Calculations on Zr4AuAsO2 (P-6m2) with DFT (LDA) yield a density of states within about 0.2 eV of the Fermi level of 0.416 states/eV per atom. With DFT-PBEsol, we obtain for Pt2Ge2SSe3 (I4/mmm) (at 4 GPa) a calculated band gap of 0.00 eV. Calculations on triclinic C₆H₁₂Se₂ (P1̄) (external pressure of 1.5 GPa) with r2SCAN+D3(BJ)-ATM yield a volume of 9.3 Å³/atom. With SevenNet-l3i5 (machine-learned potential), we obtain for Ru3PdGa4 (R-3m) a volume of 14.2 Å³/atom. Calculations on Mg2GeSiP4 (I-4) with PET-OMat-S (machine-learned potential) yield a bulk modulus of 67 GPa. With PET-MAD-S 1.6+D3(BJ) (machine-learned potential), we obtain for cyclohexasulfur (S) ((112̄0) in-plane biaxial strain of -0.75%) a volume of 23.4 Å³/atom. In the lab, unstrained S (R-3) shows a volume of 23.56 Å³/atom (183 K, diffraction). Calculations on rock-salt HgSe with DFT (LDA) yield an energy of formation of -0.12 eV/atom. In experiments on HgSe (cubic, F-43m), the formation enthalpy is -59 kJ/mol. With r2SCAN+D3(BJ), we obtain for trigonal AlB₂P₄Sb (P3m1) a density of states within about 0.2 eV of the Fermi level of 0.212 states/eV per atom.